DFT results

Compound & Symmetry & Case & Functional & Remark & Computed band gap [eV] & measured \\
\hline
MgMnSe2 & P4/mmm & 1/1 superlattice & HSE06 & not the ground state & 1.09 & - \\
CaAu3Ga & I4mm & - & HSE06 & - & 0.00 & - \\
KAu2As & I-42d & - & PBEsol & - & 0.34 & - \\
LaSc3As2P2 & Cmmm & 1/1 superlattice & rSCAN & - & 0.00 & - \\
wolframite-type magnesium molybdate & - & - & r2SCAN0 & - & 4.94 & MgMoO4 (C2/m): optical gap 4.97 eV (the energy at which the edge's Urbach tails converge, from 100 to 500 K, by optical absorption, on a single crystal) \\
Ta2WMn & P4/mmm & - & mBEEF & - & 0.00 & - \\
CoCuAuNi2 & P4mm & 1/1 superlattice & PBEsol+DMFT & - & 0.00 & - \\
ordered K0.5Rb0.5GdSeS & P2/m & 1/1 superlattice & LC-ωPBE & - & 7.21 & - \\